With r2SCANh, we obtain for α-NaAlO2 a mean atomic volume of 9.3 Å3/atom.

Calculations on RaBaFeTeO6 (space group I-4m2) with r2SCAN+U yield a mean atomic volume of 14.1 Å3/atom.

Calculations on NaYZrS4 (space group P2/m) with DFT (r2SCAN) yield a mean atomic volume of 24.2 Å3/atom.

With DFT (r2SCAN), we obtain for ThFe2Co3 (space group P6/mmm) a mean atomic volume of 14.7 Å3/atom.

Calculations on Y2MgSe4 (space group Fd-3m) with DFT-PBE yield a mean atomic volume of 28.5 Å3/atom.

With r2SCAN+U, we obtain for Na2FeF6 (space group P-31m) a mean atomic volume of 12.6 Å3/atom.

Calculations on Ba3TiTc2O9 (space group P4/mmm) with DFT (r2SCAN) yield a mean atomic volume of 13.0 Å3/atom.

With DFT (r2SCAN), we obtain for BaSiH2 (space group Pnma) a mean atomic volume of 18.3 Å3/atom.

With r2SCAN+rVV10, we obtain for ordered Cs0.6Li0.4Cl (space group P-4m2) a mean atomic volume of 28.4 Å3/atom.

Calculations on BF3 (space group R-3c) with r2SCAN+D4 yield a mean atomic volume of 12.4 Å3/atom. In the lab, BF3 (P-1) shows a volume of 14.54 Å³/atom (diffraction).

With r2SCAN+rVV10, we obtain for Rb4Pb2Hf3O7 (space group P-1) a mean atomic volume of 24.7 Å3/atom.

With r2SCAN+U, we obtain for Mn3O5 (space group P2/c) a mean atomic volume of 10.2 Å3/atom.

With r2SCAN+U, we obtain for Li5V3O8 (space group P2/m) a mean atomic volume of 8.7 Å3/atom.

Calculations on Pa2VO6 (space group C2/m) with r2SCAN+rVV10 yield a mean atomic volume of 12.3 Å3/atom.

Calculations on dehydroxylated pyrophyllite (Al2Si4O11) with r2SCAN+D4 yield a mean atomic volume of 12.8 Å3/atom. As measured, it has a volume of 13.02 Å³/atom (diffraction).

With DFT-PBE, we obtain for Sc3Be3Si2B (space group P-62m) a mean atomic volume of 13.7 Å3/atom.

With r2SCAN+U, we obtain for MgV3O4 (space group R-3m) a mean atomic volume of 9.8 Å3/atom.

Calculations on FeNi (space group P4/nmm) with DFT (r2SCAN) yield a mean atomic volume of 11.3 Å3/atom. When FeNi (P4/mmm) is measured, the volume is 11.49 Å³/atom (diffraction).

With r2SCAN+U, we obtain for CoMnFe2O6 (space group R3) a mean atomic volume of 9.9 Å3/atom.

With r2SCAN+rVV10, we obtain for Mg3Ge2H6Cl8 (space group P-3) a mean atomic volume of 21.2 Å3/atom.

Calculations on claudetite II (As2O3) with r2SCAN+D4 yield a mean atomic volume of 16.8 Å3/atom. When it is measured, the volume is 15.41 Å³/atom (diffraction).

With DFT (r2SCAN), we obtain for Cs2CdF4 (space group I4/mmm) a mean atomic volume of 21.1 Å3/atom.

Calculations on CuHg2InTe4 (space group I-42m) with DFT (r2SCAN) yield a mean atomic volume of 32.8 Å3/atom.

Calculations on Ra3BiMnF5 (space group P4/nmm) with r2SCAN+U yield a mean atomic volume of 24.1 Å3/atom.

Calculations on BiI3 (space group R-3c) with DFT-PBE yield a mean atomic volume of 44.8 Å3/atom. In experiments on BiI3 (R-3), the volume is 42.23 Å³/atom (diffraction).

With DFT (r2SCAN), we obtain for ordered ZrAs0.25P0.75 (space group P-3m1) a mean atomic volume of 19.2 Å3/atom.

Calculations on Sr3Mn2O5(OH)2 (space group C2) with r2SCAN+U+rVV10 yield a mean atomic volume of 11.7 Å3/atom.

Calculations on TiAl8 (space group I4/mmm) with DFT-PBE yield a mean atomic volume of 16.4 Å3/atom.

Calculations on MgFeO2 (space group Cmc21) with r2SCAN+U yield a mean atomic volume of 9.9 Å3/atom.

With HSEsol, we obtain for BaHfTe3 (space group Pnma) a mean atomic volume of 33.2 Å3/atom.

Calculations on Cr4F11 (space group C2/c) with r2SCAN+U yield a mean atomic volume of 13.5 Å3/atom.

With DFT-PBE, we obtain for Ag2Te (space group P63/mmc) a mean atomic volume of 75.7 Å3/atom. As measured, Ag2Te (P21/c) has a volume of 22.56 Å³/atom (297 K, diffraction).